According to DFT (PBE), an atomically thin sheet of ReWO6 (remark: doubtful) has a density of states within about 0.2 eV of the Fermi energy of 0.285 states/eV per atom. At the DFT (r2SCAN) level, Mo3TiCN3 [P3m1, no. 156] (biaxial ε_∥ = +0.8%, (0001) plane) shows a density of states within about 0.2 eV of the Fermi energy of 0.320 states/eV per atom, a total energy per atom referenced to zero strain of 2.774 meV per atom and a mean in-plane stress σ_∥ (positive = tensile) of 5.575 GPa. According to r2SCAN+rVV10, Co3Mn [P4/mmm, no. 123] ((001) plane strained biaxially by +2%, remaining dimensions unchanged) has a density of states within about 0.2 eV of the Fermi energy of 0.760 states/eV per atom, an average v_F of 2.905 10⁵ m/s, a spin polarisation near the Fermi level of -61.67 % and a maximum atom-resolved spin moment of 3.412 Bohr magnetons. In the lab, unstrained Co0.75Mn0.25 (alloy, Fm-3m) shows an ordered moment of 0.6 μB (for Co, average moment). At the MS2 level, Pd6FeMn [P4/mmm, no. 123] shows a density of states within about 0.2 eV of the Fermi energy of 0.646 states/eV per atom, a spin polarisation near the Fermi level of -26.56 % and a maximum atom-resolved spin moment of 4.027 Bohr magnetons. According to WC, NiCoTe2 [P-3m1, no. 164] ([0001] axis strained uniaxially by -1%) has a density of states within about 0.2 eV of the Fermi energy of 0.780 states/eV per atom and an average v_F of 3.392 10⁵ m/s. According to DFT-LDA, A15 Nb3Ge [Pm-3n, no. 223] (biaxial ε_∥ = +1%, (110) plane) has a density of states within about 0.2 eV of the Fermi energy of 1.266 states/eV per atom, a total energy per atom referenced to zero strain of 2.038 meV per atom and a mean in-plane stress σ_∥ (positive = tensile) of 2.533 GPa. According to DFT (r2SCAN), Ge2Sn [P-3m1] has a density of states within about 0.2 eV of the Fermi energy of 0.036 states/eV per atom. According to DFT (r2SCAN), CuPtAsS2 [Cmc2_1, no. 36] (+2.4% axial strain along [010] at fixed cross-section) (remark: doubtful) has a density of states within about 0.2 eV of the Fermi energy of 0.081 states/eV per atom. At the DFT (PBEsol) level, IrCu [R-3m] shows a density of states within about 0.2 eV of the Fermi energy of 1.157 states/eV per atom, an average v_F of 3.725 10⁵ m/s and an E − E(P-1) of -370.9 meV per atom. According to DFT (PBEsol), AlPtMo6 [Pm-3, no. 200] (+2% axial strain along [001] at fixed cross-section) (remark: doubtful) has a density of states within about 0.2 eV of the Fermi energy of 0.617 states/eV per atom. According to WC, NbCr2N3 [Immm, no. 71] has a density of states within about 0.2 eV of the Fermi energy of 0.326 states/eV per atom, a spin polarisation near the Fermi level of -21.54 % and a maximum atom-resolved spin moment of 2.144 Bohr magnetons. At the r2SCAN+rVV10 level, GaLiSSe [P3m1, no. 156] (biaxial ε_∥ = +1%, (0001) plane) shows a density of states within about 0.2 eV of the Fermi energy of 0.159 states/eV per atom.